corundum-type Ti₂O₃ in No. 167; PBE; lattice parameter a 5.103 Å; lattice constant c 13.992 Å; vs lab value: a = 5.149, c = 13.642 Å (corundum, 298 K)
chalcopyrite AgInS2 in I-42d; revTPSS; lattice parameter a 5.910 Å; lattice constant c 11.330 Å; vs lab value: a = 5.82 Å (chalcopyrite, 300 K)
barium tantalum selenide (Ba₃Ta₂Se₉) in No. 14; r2SCAN-L; lattice parameter a 7.416 Å; b lattice parameter 12.541 Å; lattice constant c 17.717 Å; lattice parameter β 97.06 deg; vs lab value: a = 7.358, b = 12.374, c = 17.593 Å (monoclinic Ba3TM2Se9 type, 273 K, single-crystal XRD, on the paper's own axes)
BN in No. 216; AM05; lattice parameter a 3.605 Å; vs lab value: a = 3.615 Å (zinc blende, 295 K, single-crystal x-ray diffraction)
rocksalt EuSe; r2SCAN; lattice parameter a 6.109 Å; vs lab value: a = 6.191 Å (298 K)
potassium tin sulfide (K₂Sn₂S₅) in No. 15; revPBE+D3; lattice parameter a 10.947 Å; b lattice parameter 7.680 Å; lattice constant c 11.614 Å; lattice parameter β 107.77 deg
hexagonal Mn₅Si₃ in No. 193; OFR2; lattice parameter a 6.845 Å; lattice constant c 4.740 Å; vs lab value: a = 6.912, c = 4.812 Å
rocksalt YbSe in No. 225; B3LYP; lattice parameter a 6.046 Å; vs lab value: a = 5.93 Å
WOCl4 in I4; r2SCANh; lattice parameter a 8.795 Å; lattice constant c 3.941 Å; vs lab value: a = 8.48, c = 3.995 Å (diffraction)
indium sulfide (In₆S₇) in No. 11; RPBE; lattice parameter a 9.399 Å; b lattice parameter 3.992 Å; lattice constant c 18.062 Å; lattice parameter β 102.55 deg; vs lab value: a = 9.09, b = 3.887 Å (crystal structure determination, on the paper's own axes)
thallium lead iodide (TlPbI₃) in No. 63; HSE06; lattice parameter a 4.694 Å; b lattice parameter 15.369 Å; lattice constant c 11.924 Å; vs lab value: a = 4.625, b = 14.885, c = 11.857 Å (diffraction, on the paper's own axes)
θ-Fe₄Al₁₃; BEEF-vdW; lattice parameter a 15.437 Å; b lattice parameter 8.015 Å; lattice constant c 12.418 Å; lattice parameter β 107.70 deg; vs lab value: a = 15.495, b = 8.084, c = 12.491 Å (monoclinic, powder XRD, on the paper's own axes)
HoVO4 in I41/amd; HSE06; lattice parameter a 7.095 Å; lattice constant c 6.235 Å; vs lab value: a = 7.121, c = 6.293 Å
L12-ordered CoPt₃; HSEsol; lattice parameter a 3.848 Å; vs lab value: a = 3.831 Å (Cu3Au (L1_2) type, ordered at 700 C)
Sr₂SnS₃F₂ in No. 62; B3LYP; lattice parameter a 6.063 Å; b lattice parameter 19.169 Å; lattice constant c 6.094 Å; vs lab value: a = 5.936, b = 18.842, c = 5.949 Å (diffraction, on the paper's own axes)
LiEuPSe4 in Ama2; optB86b-vdW; lattice parameter a 9.726 Å; b lattice parameter 9.806 Å; lattice constant c 7.267 Å; vs lab value: a = 10.559, b = 10.415, c = 6.492 Å (crystal structure refinement, on the paper's own axes)
huntite-type GdFe₃(BO₃)₄; PBE; lattice parameter a 9.639 Å; vs lab value: a = 9.52, c = 7.544 Å (297 K, diffraction)
bismuth iron molybdenum oxide (Bi₃FeMo₂O₁₂) in No. 15; r2SCAN+D4; lattice parameter a 16.884 Å; b lattice parameter 11.604 Å; lattice constant c 5.266 Å; lattice parameter β 107.50 deg
MgIn2S4 in Imma; PBE0; lattice parameter a 7.648 Å; b lattice parameter 7.560 Å; lattice constant c 10.703 Å
beryl (Be₃Al₂Si₆O₁₈); rVV10; lattice parameter a 9.322 Å; lattice constant c 9.275 Å; vs lab value: a = 9.215 Å (beryl, 298 K, X-ray diffraction)
antifluorite Na₂S in No. 225; B3LYP; lattice parameter a 6.558 Å; vs lab value: a = 6.537 Å (anti-fluorite, 298 K)
galaxite (MnAl₂O₄); vdW-DF3-opt2; lattice parameter a 8.219 Å; vs lab value: a = 8.26 Å (spinel)
double perovskite Sr₂YNbO₆; r2SCAN+rVV10; lattice parameter a 5.790 Å; b lattice parameter 5.869 Å; lattice constant c 10.039 Å; lattice parameter β 125.02 deg
C15 TaV₂; revTPSS; lattice parameter a 7.066 Å; vs lab value: a = 7.16 Å (MgCu2 type, neutron diffraction)